Calculated properties

Calculations on CoNi2KO6 (C2/m, monoclinic) with Boltzmann equation in r²SCAN+U yield an orientation-averaged phonon thermal conductivity at T = 300 K from r²SCAN+U Boltzmann transport calculations of 35.64 W/m-K and a coherence fraction κC/κL at 300 K (r2SCAN+U, BTE) of 1 %.
As measured, CoNaO2 (R-3m) has a thermal conductivity of 37 W/(m K) (in the basal plane, 300 K). With Boltzmann equation in r²SCAN+U, we obtain for CoNaO2 (P63/mmc, hexagonal) (temperature: 300) an orientation-averaged phonon thermal conductivity at T = 300 K from r²SCAN+U Boltzmann transport calculations of 37.07 W/m-K and a coherence fraction κC/κL at 300 K (r2SCAN+U, BTE) of 1 %.